{"formula": "Sn₃ZnO₄", "sg": "Pmm2, orthorhombic", "case": "+3% biaxial strain in the (001) plane", "xc": "PBE+D3(BJ)", "average volume per atom [A^3/atom]": 18.0}
{"formula": "Pb₃SnTi₂O₉", "sg": "P4mm, tetragonal", "xc": "PBE+U", "harmonic mean of the directional hole effective masses [m0]": 0.700}
{"formula": "Na₅Cl₄Br", "sg": "R-3m, rhombohedral", "case": "-2.25% biaxial strain in the (0001) plane, other dimensions held", "xc": "optB88-vdW", "calculated E_g [eV]": 4.30}
{"formula": "RhNiAl₂", "sg": "P4/mmm, tetragonal", "xc": "DFT-PBEsol", "bulk modulus B [GPa]": 191}
{"formula": "TiSn₃S₆Se₂", "sg": "Cm, monoclinic", "case": "+2.4% biaxial strain in the (001) plane", "xc": "DFT-PBE", "calculated E_g [eV]": 0.21}
{"formula": "SrPdO₂", "sg": "P4/mmm, tetragonal", "xc": "DFT-PBEsol", "single-crystal elastic constant C33 [GPa]": 142.5, "single-crystal elastic constant C44 [GPa]": 42.81, "Poisson's ratio from the Hill-averaged bulk and shear moduli": 0.286, "polycrystalline P-wave velocity [km/s]": 5.487, "polycrystalline shear wave velocity [km/s]": 3.005, "Θ_D (elastic) [K]": 415.4}
{"formula": "K₂TaNbS₆", "sg": "P4/mmm, tetragonal", "xc": "SevenNet-l3i5 (machine-learned potential)", "average volume per atom [A^3/atom]": 23.1}
{"formula": "Ge₃Si₃N₈", "sg": "Cc, monoclinic", "case": "+1.5% biaxial strain in the (001) plane", "xc": "DFT-r2SCAN", "effective mass of electrons [m0]": 0.35}
{"formula": "delta-AuSn", "sg": "P63/mmc", "xc": "DFT-PBEsol", "density of states at the Fermi energy [states/eV per atom]": 0.328, "mean Fermi velocity ⟨v_F⟩ [10⁵ m/s]": 11.66}
{"formula": "ZrNbNi₂", "sg": "Pm, monoclinic", "case": "-2.4% uniaxial strain along [010]", "xc": "PET-OMAD-S (machine-learned potential)", "average volume per atom [A^3/atom]": 15.1}
{"formula": "zinc-blende TaC", "xc": "SevenNet-l3i5 (machine-learned potential)", "average volume per atom [A^3/atom]": 14.1, "measured": "TaC (Fm-3m): volume 11.04 Å³/atom (diffraction)"}
{"formula": "CaCd₂As₂", "sg": "P-3m1, trigonal", "case": "-1.5% biaxial strain in the (0001) plane", "xc": "DFT-PBE", "calculated E_g [eV]": 0.23}